Simulation summary

- Tl₂KNaBr₄ (Cmmm): LDA (remark: doubtful) electron effective mass m* 0.28 m_e
- HgS (P4₂/mnm): AM05 average volume per atom 27.3 Å^3/atom; vs observed: HgS (F-43m): volume = 25.05 Å³/atom (diffraction)
- MgPtSi (F-43m): r²SCAN density of electronic states g(E) within roughly 0.2 eV on either side of the Fermi level 0.424 states/eV per atom, mean Fermi speed 9.257 10⁵ m/s
- Ba₄Se₂BrCl₃ (Cm): PET-OMAD-S+D3(BJ) (machine-learned potential) average volume per atom 32.4 Å^3/atom
- Ti₄N₂AsSb (P6̄m2): HSE density of electronic states g(E) within roughly 0.2 eV on either side of the Fermi level 0.343 states/eV per atom
- CdZn₃As₈ (P3̄m1): HSE highest Gamma-point phonon wavenumber of the calculated cell 213.1 cm-1, energy relative to the composition-weighted average of CdAs₂ and ZnAs₂ in their P3̄m1 forms 9.077 meV/atom
- AlGaO₂ (R3̄m), -1.2% uniaxial strain along [1-100]: AM05 average volume per atom 10.3 Å^3/atom
- 3R-MoSSe (R3m), +0.75% biaxial strain in the (0001) plane: rev-vdW-DF2 average volume per atom 19.3 Å^3/atom
- Li2TiTeO6 (R3): HSE calculated E_gap 4.59 eV; vs observed: Li2TiTeO6 (Pnn2): band gap = 3.67 eV
- Pb₃Sr₂BaS₆ (C2/m): r²SCAN+SOC formation energy from the elements -1.50 eV atom⁻¹
- Pb5S4Se (C2/m): GGA-PBEsol frequency of the lowest Γ-point optical mode (negative values denote imaginary frequencies) 41.59 cm-1
- Mo₅La (P4/mmm): SOGGA density of electronic states g(E) within roughly 0.4 eV on either side of the Fermi level 0.999 states/eV per atom